Calculated properties

Cs5H3F2 (C2/m), (001) plane strained biaxially by -2.4%
functional: DFT-PBEsol
cell volume per atom: 27.6 Å^3/atom

AlB2N3 (P3m1), under 3 GPa
functional: AM05
cell volume per atom: 7.3 Å^3/atom

Zn2Sn2S3Se (Cm)
functional: N12
cell volume per atom: 24.1 Å^3/atom

TaSb2 (tantalum diantimonide) (I4/mmm)
functional: MS1
cell volume per atom: 21.0 Å^3/atom

LiO (P42/mnm), at 6 GPa
functional: MACE-MPA-0 (machine-learned potential)
cell volume per atom: 9.3 Å^3/atom
experiment: LiO (P63/mmc) at ambient pressure: volume 8.37 Å³/atom (diffraction)

LiScAgAl (I-4m2)
functional: MACE-MPA-0 (machine-learned potential)
cell volume per atom: 17.2 Å^3/atom

Ga5PSb4 (R3m)
functional: PET-OMAD-S (machine-learned potential)
cell volume per atom: 26.7 Å^3/atom

Ga2Al2N3P (P3m1), -0.8% biaxial strain in the (0001) plane
functional: PET-OMat-S (machine-learned potential)
cell volume per atom: 12.9 Å^3/atom

Sb2Te2Se (Immm)
functional: DFT-PBEsol
cell volume per atom: 30.4 Å^3/atom
experiment: Sb2Te2Se (R-3m): volume 30.32 Å³/atom (302 K, diffraction)

TiAuZnSi (Pmmm)
functional: SG4
cell volume per atom: 14.8 Å^3/atom

GeInSbSe (P3m1)
functional: HSE06+D3(BJ)
cell volume per atom: 27.8 Å^3/atom

BaPtSn3 (I4mm)
functional: DFT-PBEsol
cell volume per atom: 26.4 Å^3/atom